First-principles data

crystal; space group; system; method; remark; result; observed
VSe; P6₃/mmc; -; r2SCAN+rVV10; -; "largest atomic moment 2.36 μB; magnetisation 0.00 T; lead of parallel spins over the best other order -255 meV per magnetic atom"; -
Mn₂AlSn₃Si₃; Cmcm; -; r2SCAN; -; formation energy -0.07 eV/atom; -
Hf₁₁N₁₂; R3̄m; -; r2SCAN; -; volume 12.0 Å³/atom; -
Ca5Fe2(CO3)8; P1; -; r2SCAN; -; "shear modulus 29 GPa; Young's modulus 75 GPa"; -
Ba4Mn2TaSbO11F; I41md; -; r2SCAN; -; formation energy -2.81 eV/atom; -
Al3OF7; C2; -; r2SCAN; -; formation energy -3.71 eV/atom; -
ZrNb₅C₅; C2/m; (101) slab; r2SCAN; -; surface energy 1.89 J/m2; -
La₂SnO₄; P2₁; -; r2SCAN+rVV10; -; "density 6.27 g/cm³; energy above competing phases 96 meV/atom; cohesive energy 6.37 eV/atom"; -
Mg₃InN₃; P2/m; -; HSE06; -; calculated least direct gap 2.07 eV; -
Sr2TmRuO6; P21/c; -; r2SCAN; 4f moments left out; "largest atomic moment 1.59 μB; magnetisation 0.00 T; lead of parallel spins over the best other order -41 meV per magnetic atom"; ordered moment 1.5 μB (for Ru, at 10 K, by neutron diffraction, on a powder)
CuTi₂MoO₆; P2₁/c; -; r2SCAN+U; the magnetic order is undecided; "largest atomic moment 1.26 μB; magnetisation 0.00 T; size of the spin polarisation at Fermi level 0.00 %; lead of parallel spins over the best other order -3 meV per magnetic atom"; -
ZnSn2Sb2; I41/amd; -; r2SCAN+rVV10; -; bulk modulus 49 GPa; -